Computed values

| Compound | Symmetry | System | Theory | Remark | Result | measured |
|---|---|---|---|---|---|---|
| In<sub>2</sub>Hf<sub>3</sub>Sr<sub>3</sub>C<sub>2</sub> | P-4m2 | - | PET-OMat-S (machine-learned potential) | - | E<sub>f</sub> -0.01 eV per atom | - |
| AlCuIrRu | P4mm | - | PBE | - | mean atomic volume 13.4 Å^3/atom | - |
| chalcopyrite CuGaSe2 | I-42d | -1.5% biaxial strain in the (001) plane | PET-OMAD-S+D3(BJ) (machine-learned potential) | - | lowest zone-centre optic mode frequency (negative when imaginary) 51.59 cm-1 | - |
| Si<sub>5</sub>C<sub>4</sub>Ge | R3m | - | PET-OMAD-S (machine-learned potential) | - | lowest zone-centre optic mode frequency (negative when imaginary) 24.39 cm-1 | - |
| Ge<sub>2</sub>SbGaTe<sub>5</sub> | P3m1 | -0.75% (0001) biaxial strain | LDA | - | electronic DOS in a window of about ±0.2 eV centered on the Fermi energy 0.308 states/eV per atom | - |
| InGa5P3As3 | P3m1 | at 3 GPa | r2SCAN | - | average electron effective mass 0.20 m_e | - |
| MoSiC2 | P3m1 | +3% uniaxial strain along [0001], other dimensions held | r2SCAN | - | electronic DOS in a window of about ±0.2 eV centered on the Fermi energy 0.277 states/eV per atom; avg. Fermi velocity v<sub>F</sub> 3.807 10⁵ m/s; elastic strain energy 14.43 meV atom⁻¹; uniaxial tensile stress (negative in compression) 12.71 GPa | - |
| GaInScN<sub>3</sub> | P3m1 | -2.4% (10-10) biaxial strain | PBEsol | - | c-axis lattice parameter 7.453 Å; crystal density 7.002 g/cm³; mean nearest-neighbour distance 2.155 Å; distance from indium to the closest atom in its first coordination shell 2.249 Å; longest In bond length in the first coordination shell 2.300 Å; strain perpendicular to the (10-10) plane 1.900 % | - |
| CaFCl | P6<sub>3</sub>/mmc | +1% (11-20) biaxial strain | PBE+D3(BJ) | - | elastic strain energy 0.813 meV atom⁻¹; mean in-plane normal stress in the tension-positive convention 0.676 GPa | - |
| GeSi2N4 | P21/m | - | PBE | doubtful: it includes the strain energy of another functional's geometry | E<sub>f</sub> -0.65 eV per atom | - |
| Al<sub>3</sub>GaO<sub>6</sub> | R-3 | - | vdW-DF-cx | - | theoretical band gap 4.75 eV | Al3GaO6 (alloy, R-3c): band gap 7.88 eV (film, XPS energy-loss onset) |
| SnPbSc<sub>2</sub>O<sub>6</sub> | P4/mmm | - | PBEsol | - | crystal density 6.075 g/cm³; mean nearest-neighbour distance 2.151 Å; a-axis lattice constant 4.119 Å; c-axis lattice parameter 8.246 Å; average nearest-neighbor distance at the 12-coordinate Sc site 2.922 Å | - |
| K3ScCl6 | Fm-3m | - | PET-OMat-S+D3(BJ) (machine-learned potential) | - | mean atomic volume 30.9 Å^3/atom | - |
| CdZn<sub>2</sub>Mg<sub>3</sub>S<sub>3</sub>Se<sub>3</sub> | P31m | - | PBEsol+U | - | theoretical band gap 1.92 eV | - |
| Sn<sub>4</sub>SiGe<sub>5</sub> | Imm2 | +3% (001) biaxial strain | PBE | - | mean atomic volume 29.3 Å^3/atom | - |
| Sn<sub>3</sub>Th<sub>5</sub> | P6<sub>3</sub>/mcm | - | PBEsol | - | mean atomic volume 29.9 Å^3/atom | volume 30.53 Å³/atom (diffraction) |